First-principles data

formula	space group	case	observed	theory	remark	result
Mo2Cr3Fe	R-3m	+1.5% uniaxial strain along [11-20]	-	r²SCAN	-	a 4.690 Å; cell parameter along the c axis 11.83 Å; crystal density 8.832 g/cc; mean distance to the closest neighbouring atom 2.488 Å; min. Mo–1NN distance 2.748 Å; longest Mo bond length in the first coordination shell 2.941 Å
BaAg2SiSe2S2	Fmm2	-	-	HSE06	-	calculated E_g 1.6 eV
ScGaAl3As5	Imm2	-	-	B1WC	-	calculated E_g 2.0 eV
FrRb2Ag3As2	R-3m	-	-	rev-vdW-DF2	-	formation energy -0.4 eV per atom
MgCdPb2As4	I-4	-	-	SevenNet-l3i5 (machine-learned potential)	without LO-TO splitting	maximum zone-center phonon frequency (no LO-TO splitting) 233 cm⁻¹
KLiMgTe2	I-4m2	-	-	SCAN+rVV10	-	orientationally averaged effective hole mass (harmonic average) 0.687 m0
Zr3TaC2N2	R-3m	biaxial ε_∥ = +3%, (0001) plane	-	HSE06	-	density of states within about 0.2 eV of the Fermi energy 0.271 states/eV per atom; E(ε) − E(0) 34.48 meV atom⁻¹; average in-plane stress (σ_xx + σ_yy)/2 (tensile > 0) 14.99 GPa
K2OsO2Cl4	I4/mmm	-	volume 23.76 Å³/atom (diffraction)	LDA	-	atomic volume 21 Å^3/atom